Simulation summary

| formula | symmetry | case | theory | result | experiment |
|---|---|---|---|---|---|
| Pd3P2S8 | #164 | - | PBE+D3(BJ) | cell parameter a 6.791 Å; unit-cell parameter c 7.255 Å | a = 6.836, c = 7.239 Å (diffraction) |
| In2TeSe | #160 | Zn atom occupying an In lattice site (next to 1 In and 3 Te), 12.5% Zn-doped, at a (0001) biaxial strain of -4.5% (ordered structure's axes) | PBE+D3(BJ) | cell parameter a 3.995 Å; unit-cell parameter c 25.66 Å; avg. dopant–NN distance (4 neighbors) 2.633 Å; change in average atomic volume -2.184 % | - |